formula & space group & method & result & experiment \\
\hline
orthorhombic germanium monoselenide & - & HSE06 & calculated minimum direct energy gap 1.36 eV & smallest direct gap 1.21 eV (orthorhombic layered, 300 K, photoreflectance) \\
Rb$_2$ClF·2H$_2$O & Pmm2, no. 25 & r2SCAN+rVV10 & calculated minimum direct energy gap 5.33 eV & - \\
Ba1 Li2 O4 & C2/c, no. 15 & HSE06 & calculated minimum direct energy gap 4.77 eV; bandgap calculated with spin–orbit coupling (SOC) 4.77 eV; density 4.13 g/cm^3; decomposition energy (negative if stable) 74 meV/atom & - \\
Ba1 Ga1 N3 Th1 & C2/c, no. 15 & HSE06 & calculated minimum direct energy gap 3.18 eV; bandgap calculated with spin–orbit coupling (SOC) 3.12 eV & - \\
B2SeS & R3m & HSEsol & calculated minimum direct energy gap 4.17 eV; bandgap calculated with spin–orbit coupling (SOC) 3.04 eV; density 3.56 g/cm^3; decomposition energy (negative if stable) 43 meV/atom & - \\
Cs2 Hg1 In1 K1 S3 Te1 & P2$_1$/c, no. 14 & HSE06 & calculated minimum direct energy gap 2.46 eV; bandgap calculated with spin–orbit coupling (SOC) 2.35 eV & - \\
Mg2Zn3Sb4O15 & P3c1 & HSE06 & calculated minimum direct energy gap 2.55 eV; bandgap calculated with spin–orbit coupling (SOC) 2.55 eV & - \\
Cu4TiTe4 & P-43m & HSE06 & calculated minimum direct energy gap 1.73 eV & - \\
As3 Ba2 Sb1 Th2 & R$\bar{3}$m, no. 166 & HSE06 & calculated minimum direct energy gap 0.44 eV; bandgap calculated with spin–orbit coupling (SOC) 0.25 eV & - \\
CsKNaTlF6 & P-1 & HSEsol & calculated minimum direct energy gap 5.71 eV; bandgap calculated with spin–orbit coupling (SOC) 5.65 eV; density 4.68 g/cm^3; decomposition energy (negative if stable) 47 meV/atom & - \\
α-BaZn$_2$As$_2$ & - & HSE06 & calculated minimum direct energy gap 0.76 eV; bandgap calculated with spin–orbit coupling (SOC) 0.70 eV & BaZn2As2 (tetragonal ThCr2Si2-type (beta), I4/mmm): band gap 0.23 eV (ceramic, four-probe dc conductivity) \\
Ba2 O6 Th1 Ti1 & R$\bar{3}$, no. 148 & HSE06 & calculated minimum direct energy gap 4.62 eV; bandgap calculated with spin–orbit coupling (SOC) 4.24 eV & - \\
Ba3W2O9 & R-3c & HSE06 & calculated minimum direct energy gap 5.08 eV & - \\
Ir1 P3 Si1 & Pc, no. 7 & r2SCAN & calculated minimum direct energy gap 1.15 eV & - \\
WO3 & Ima2 & HSE06 & calculated minimum direct energy gap 3.08 eV & WO3 (P21/c): smallest direct gap 3.5 eV (direct optical gap, photoelectrochemical) \\
InPaN2 & R-3m & HSE06 & calculated minimum direct energy gap 1.65 eV; bandgap calculated with spin–orbit coupling (SOC) 1.26 eV & - \\
O8 V1 Y1 Zr2 & P2/c, no. 13 & HSE06 & calculated minimum direct energy gap 4.14 eV & - \\
NbSbO5 & Cc & PBEsol & calculated minimum direct energy gap 2.40 eV & - \\
K3 Sb1 Se3 & P2$_1$3, no. 198 & HSE06 & calculated minimum direct energy gap 3.14 eV; bandgap calculated with spin–orbit coupling (SOC) 3.00 eV & - \\
Hf1 Mg2 N4 Zr1 & R$\bar{3}$m, no. 166 & r2SCAN & calculated minimum direct energy gap 2.21 eV & - \\
Ca1 Se4 Sr3 & Cmmm, no. 65 & HSE06 & calculated minimum direct energy gap 3.02 eV; bandgap calculated with spin–orbit coupling (SOC) 2.88 eV & - \\
Al1 Si1 Te3 & P$\bar{3}$1m, no. 162 & HSE06 & calculated minimum direct energy gap 1.88 eV; bandgap calculated with spin–orbit coupling (SOC) 1.49 eV & - \\
SnVO4 & Cmmm & HSE06 & calculated minimum direct energy gap 2.90 eV; density 5.98 g/cm^3; decomposition energy (negative if stable) 34 meV/atom & - \\
Cs1 Cu1 Hf1 S1 Se2 & Cmcm, no. 63 & HSE06 & calculated minimum direct energy gap 1.43 eV; density 6.07 g/cm^3 & - \\